Calculated properties

| Crystal | Space group | Case | Theory | Remark | Result | expt. |
|---|---|---|---|---|---|---|
| Ge5Si | P-62m | - | mBJ | - | calculated band-gap energy 0.56 eV | - |
| cubic CaIn | Pm-3m, No. 221 | +2% uniaxial strain along [111] | LAK | - | mean density of states in a window of roughly ±0.2 eV centred on EF 0.434 states/eV per atom; average vF 9.789 10⁵ m/s | - |
| MnAg3 | Cmmm | - | PW91 | not the ground state | magnetization M 1.01 μB per atom | - |
| monoclinic AlNbO4 | C2/m | -4.5% biaxial strain in the (001) plane, other dimensions held | HSEsol | - | calculated lowest direct bandgap 5.381 eV | - |
| trigonal ordered Ta0.5Nb0.5N | P-3m1, No. 164 | - | PBEsol | - | lattice parameter along the a axis 2.944 Å; length of lattice vector c 11.29 Å; density ρ 11.83 g/cm³; nearest-neighbor distance averaged over all atoms 2.194 Å | - |
| alpha-platinum(IV) oxide | P63mc, No. 186 | - | PBE+D3(BJ) | - | lattice parameter along the a axis 3.145 Å; length of lattice vector c 8.442 Å; density ρ 10.43 g/cm³; nearest-neighbor distance averaged over all atoms 2.045 Å; shortest Pt–X distance (X in the first shell) 2.045 Å; maximum distance from Pt to its first-shell neighbors 2.045 Å | a = 3.1, c = 8.32 Å (powder); PtO2 (P-3m1): density = 10.2 g/cm³ |
| K3Cd2Cl7 | I4/mmm | - | PBE | - | volume 30.2 Å³/atom | - |
| tetragonal ordered Hg0.5Zn0.5Te | P-4m2, No. 115 | +1.5% biaxial strain in the (110) plane | Stillinger-Weber (force field) | - | volume 31.3 Å³/atom | - |
| CsCl-type lithium auride | Pm-3m, No. 221 | - | PBEsol | - | heat of formation -0.50 eV atom⁻¹ | - |
| Ti4C3 | R3m | -2% uniaxial strain along [0001] | PBEsol | - | lattice parameter along the a axis 3.073 Å; length of lattice vector c 28.64 Å; density ρ 4.839 g/cm³; nearest-neighbor distance averaged over all atoms 2.081 Å; shortest C–X distance (X in the first shell) 2.048 Å; maximum distance from C to its first-shell neighbors 2.212 Å | - |
| orthorhombic Ta3VS10 | Pmm2, No. 25 | at 3 GPa | optB88-vdW | - | mean density of states in a window of roughly ±0.4 eV centred on EF 0.453 states/eV per atom | - |
| orthorhombic ordered Sn0.5Ge0.5O2 | Pnc2, No. 30 | +1.5% biaxial strain in the (001) plane | PET-MAD-S 1.6+D3(BJ) (machine-learned potential) | - | elastic strain energy 5.666 meV/atom; direction-averaged in-plane stress σip (positive for tension) 5.777 GPa | - |
| orthorhombic PdPb4 | Ccce, No. 68 | -1% uniaxial strain along [010] | PBEsol | doubtful | mean density of states in a window of roughly ±0.2 eV centred on EF 0.501 states/eV per atom; elastic strain energy 0.274 meV/atom | - |
| tetragonal FeCo3PtNi3 | P4mm, No. 99 | +2% uniaxial strain along [001], other dimensions held | PBE | - | magnetization M 1.28 μB per atom | - |
| CuAlTe2 | I-42d | - | PBEsol | - | lattice parameter along the a axis 6.002 Å; length of lattice vector c 11.95 Å; density ρ 5.332 g/cm³; nearest-neighbor distance averaged over all atoms 2.575 Å | a = 5.93 Å, density = 5.5 g/cm³ (chalcopyrite) |
| MoSeTe | P-6m2 | - | optB88-vdW | doubtful | orientationally averaged effective hole mass (harmonic average) 1.024 m0 | - |
| Y3InGa3AlN8 | Pm | +3% uniaxial strain along [001] | PBE | - | lattice parameter along the a axis 5.935 Å; lattice parameter b 3.458 Å; length of lattice vector c 11.41 Å; density ρ 5.174 g/cm³; nearest-neighbor distance averaged over all atoms 2.038 Å; shortest In–X distance (X in the first shell) 2.137 Å | - |
| orthorhombic Si9C | Imm2, No. 44 | - | PBEsol | - | mean density of states in a window of roughly ±0.2 eV centred on EF 0.040 states/eV per atom | - |
| ordered GeS0.75Se0.25 | - | 2D form, on the lattice of Sn4S3Se | r2SCAN+rVV10 | - | calculated band-gap energy 1.48 eV | - |
| SrCaO2 | Pnma | - | MACE-MPA-0 (machine-learned potential) | - | arithmetic mean of the Voigt and Reuss shear moduli 40.17 GPa; Hill Young's modulus EH 103.9 GPa; energy per atom referenced to the P-6m2 structure -24.54 meV/atom; VRH Poisson's ratio 0.293; isotropic aggregate VP 5.805 km/s; vt (polycrystal) 3.139 km/s | - |
| hexagonal WS2 (tungsten disulphide) | P63/mmc, No. 194 | +1.2% biaxial strain in the (0001) plane | PBE+D3(BJ) | - | orientationally averaged effective hole mass (harmonic average) 0.595 m0; elastic strain energy 4.458 meV/atom; direction-averaged in-plane stress σip (positive for tension) 3.480 GPa | WS2 (single layer, P63/mmc): hole mass = 0.4 m_e (monolayer, film, 110 K, ARPES) |
| Ti2AlN MAX phase | - | -0.8% biaxial strain in the (0001) plane | PBE | - | volume 13.1 Å³/atom | - |
| monoclinic LaYLu2O6 | Pm, No. 6 | +2% uniaxial strain along [100], other dimensions held | PET-OMAD-S (machine-learned potential) | - | elastic strain energy 3.304 meV/atom; stress along the uniaxial loading direction (positive for tension) 3.830 GPa | - |
| tetragonal Pb2AlTaO6 | P4/mmm, No. 123 | - | PBEsol | doubtful | me* 0.41 m0 | - |